Computed values

When AlInSTe$_2$ (Cm, #8) is calculated with evGW0@r2SCAN, the calculated energy band gap is 1.31 eV. When the (010) surface of InAl2AsSb2 (Imm2) (12.9 Å film) is calculated with HISS, the calculated energy band gap is 1.50 eV. When the (010) surface of Ti3Mo2Pt (Cmmm) (13.2 Å film) is calculated with r2SCAN+SOC, the calculated energy band gap is 0.00 eV. We ran HSE06 hybrid DFT on N$_5$TiVZr$_3$ (Imm2, #44) (remark: not the ground state) and found that its calculated energy band gap is 0.00 eV. When the (1 1 0) surface plane of CoFe$_3$Ni (P4mm, #99) (slab thickness = 5.2 Å) is calculated with DFT (PBEsol), the calculated energy band gap is 0.00 eV. In the lab, LaNiO3 (phase not stated) shows a band gap of 0 eV (metallic, no gap). When LaNiO$_3$ (C2/c, #15) is calculated with HISS, the calculated energy band gap is 0.00 eV. When the (1 0 0) surface plane of Mo$_2$Ta$_3$W$_3$ (Immm, #71) (slab thickness = 8.0 Å) is calculated with DFT (PBEsol), the calculated energy band gap is 0.00 eV. When the (11$\bar{2}$0) face of rhombohedral TlGdSe$_{2}$ (R$\bar{3}$m) (thickness t = 8.3 Å) is calculated with HSE06 hybrid DFT, the calculated energy band gap is 2.09 eV. We ran HSE06 hybrid DFT on the (1 0 0) surface plane of Al$_2$BGaN$_4$ (I$\bar{4}$, #82) (slab thickness = 4.2 Å) and found that its calculated energy band gap is 2.62 eV. In the lab, bulk CsCuBr3 (orthorhombic, face-sharing octahedral dimers, C2221) shows a band gap of 1.8 eV (powder, 300 K, diffuse reflectance UV-Vis). When the (100) surface of CsCuBr3 (I4/mmm) (14.6 Å film) is calculated with DFT (PBEsol), the calculated energy band gap is 0.43 eV. Experiment gives bulk NiY2BaO5 (Immm) a band gap of 2.3 eV (photoemission and inverse photoemission). We ran HISS on the (1 0 0) face of orthorhombic NiY$_{2}$BaO$_{5}$ (Immm) (thickness t = 3.7 Å) (remark: not the ground state) and found that its calculated energy band gap is 4.13 eV. We ran OFR2 on the (1 1 0) surface plane of Ag$_5$Mg$_4$Zn (P4/mmm, #123) (slab thickness = 9.2 Å) and found that its calculated energy band gap is 0.00 eV. When the (1 1 0) surface plane of IrTi$_2$V$_2$ (I4/mmm, #139) (slab thickness = 6.4 Å) is calculated with r2SCAN meta-GGA, the calculated energy band gap is 0.00 eV. When bulk BiSbSe2Te (alloy, R-3m) is measured, the band gap is 0.16 eV (300 K, onset of infrared transmittance). We ran r2SCAN+D3(BJ) on a sheet of BiSbSe2Te (R3m) (1 layer) and found that its calculated energy band gap is 1.14 eV. When a slab cut parallel to the (001) plane of LuSn$_2$ (~8 Å thick, outermost Lu replaced by Y) is calculated with HSE12s, the calculated energy band gap is 0.00 eV. We ran HSE06 hybrid DFT on the (1 1 0) surface plane of Al$_2$CuNi$_3$ (P4/mmm, #123) (slab thickness = 8.2 Å) and found that its calculated energy band gap is 0.00 eV.